Calculated properties

## bismuth aluminum oxide (BiAlO3) (space group R3m), uniaxial strain ∥ [11-20]: +0.75%
GGA-PBE results
c lattice constant: 6.787 Å
density ρ: 8.182 g cm⁻³
average nearest-neighbor distance: 1.958 Å
shortest bond length from Bi to its first coordination sphere: 2.276 Å
longest Bi–neighbour distance in the first coordination sphere: 2.293 Å
⟨ε_⊥⟩: -0.179 %
lab value: unstrained BiAlO3 (perovskite, R3c): density 8.201 g/cm³ (from unit-cell volume)

## Ba2ZrSnO6 (space group P4/mmm), +1% uniaxial strain along [100]
r²SCAN results
c lattice constant: 8.283 Å
density ρ: 6.603 g cm⁻³
average nearest-neighbor distance: 2.246 Å
shortest bond length from Ba to its first coordination sphere: 2.918 Å
longest Ba–neighbour distance in the first coordination sphere: 2.979 Å
⟨ε_⊥⟩: -0.217 %

## alpha-tungsten(VI) oxide (space group P4/nmm), (100) in-plane biaxial strain of -0.5%
GGA-PBEsol results
c lattice constant: 3.894 Å
density ρ: 6.944 g cm⁻³
average nearest-neighbor distance: 1.837 Å
shortest bond length from O to its first coordination sphere: 1.774 Å
longest O–neighbour distance in the first coordination sphere: 1.900 Å
strain perpendicular to the (100) plane: 0.449 %
lab value: unstrained WO3 (P21/c): density 7.29 g/cm³ (298 K); unstrained WO3 (α (tetragonal), P4/nmm): a = 5.25, c = 3.915 Å (phase stable 720 to 900 C)

## MnFeAs (space group P-62m), +1.5% biaxial strain in the (10-10) plane
GGA-PBE results
c lattice constant: 3.388 Å
density ρ: 7.759 g cm⁻³
shortest bond length from Fe to its first coordination sphere: 2.361 Å
longest Fe–neighbour distance in the first coordination sphere: 2.413 Å
strain perpendicular to the (10-10) plane: -1.368 %
lab value: unstrained MnFeAs (P-62m): a = 6.263, c = 3.544 Å (diffraction)

## Sb8Te9 (space group R-3m), uniaxial strain ∥ [11-20]: +1%
PBE+D3(BJ) results
c lattice constant: 99.98 Å
density ρ: 6.604 g cm⁻³
average nearest-neighbor distance: 3.019 Å
shortest bond length from Te to its first coordination sphere: 3.000 Å
longest Te–neighbour distance in the first coordination sphere: 3.164 Å
⟨ε_⊥⟩: -0.352 %
lab value: unstrained Sb8Te9 (R-3m): a = 4.274, c = 102.69 Å (293 K, diffraction)

## osmium carbide (OsC2) (space group Pmmn)
r²SCAN results
remark: doubtful
c lattice constant: 5.856 Å

## scandium indium aluminum nitride (ScInAl2N4) (space group P3m1), (10-10) in-plane biaxial strain of -2%
GGA-PBEsol results
c lattice constant: 10.42 Å
density ρ: 4.548 g cm⁻³
average nearest-neighbor distance: 1.948 Å
shortest bond length from In to its first coordination sphere: 2.076 Å
longest In–neighbour distance in the first coordination sphere: 2.184 Å
strain perpendicular to the (10-10) plane: 1.792 %

## tetragonal La2CoO4 (space group I4/mmm), +2% uniaxial strain along [100]
GGA-PBE results
remark: doubtful
c lattice constant: 12.78 Å
shortest bond length from O to its first coordination sphere: 1.901 Å

## W-Co-Ni compound W2CoNi (space group P4/mmm)
GGA-PBE results
remark: not the ground state; doubtful
c lattice constant: 5.294 Å

## WCoCuAl (space group P4mm), -1% uniaxial strain along [100]
r²SCAN results
c lattice constant: 6.517 Å
density ρ: 10.96 g cm⁻³
average nearest-neighbor distance: 2.463 Å
shortest bond length from Cu to its first coordination sphere: 2.473 Å
longest Cu–neighbour distance in the first coordination sphere: 2.826 Å
⟨ε_⊥⟩: 0.374 %

## smithsonite (zinc carbonate)
GGA-PBE results
remark: doubtful
c lattice constant: 15.26 Å
lab value: a = 4.652, c = 15.025 Å (calcite type)

## ordered Hf0.4Zr0.6O2 (space group R-3m), (11-20) in-plane biaxial strain of -1.5%
GGA-PBE results
c lattice constant: 43.51 Å
density ρ: 8.049 g cm⁻³
average nearest-neighbor distance: 2.173 Å
shortest bond length from O to its first coordination sphere: 2.162 Å
longest O–neighbour distance in the first coordination sphere: 2.215 Å
strain perpendicular to the (11-20) plane: 1.396 %